Computed values

formula  space group  system  functional  calculated energy gap [eV]  measured
GaAlPSb  Pmm2, no. 25  -  HSE06  0.96  -
anhydrite (anhydrous calcium sulfate)  -  -  MS2  6.59  -
dilithium peroxide  P42/mnm, no. 136  +1.6% uniaxial strain along [100], other dimensions held  DD-RSH-CAM  8.99  unstrained LiO (P63/mmc): optical gap 3.0 eV (powder, 295 K, UV/Vis diffuse reflectance)
TiAuGa  F-43m, no. 216  on the lattice of HfAuGa  HSEsol  0.86  -